Computed values

crystal	symmetry	system	functional	result	experimental value
tetragonal magnesium cadmium telluride (MgCdTe<sub>2</sub>)	P-4m2	-	DFT (PBE)	density 4.606 g cm⁻³; mean nearest-neighbor separation 2.830 Å; unit-cell parameter a 4.650 Å; lattice constant c 6.536 Å; closest interatomic contact involving cadmium 2.866 Å	-
SnSi3O8	P3	+3% biaxial strain in the (0001) plane, other dimensions held	HSE06@PBE	theoretical bandgap energy 5.20 eV	-
NaCl-type silver iodide	-	-	GFN1-xTB (tight binding)	atomic volume 28.9 A^3/atom	AgI (P6mm): volume 34.45 Å³/atom (diffraction)
monoclinic V<sub>2</sub>CrO<sub>3</sub>F<sub>6</sub>	Cc	-	r2SCAN meta-GGA	net magnetic moment μ 0.33 μ_B/atom	-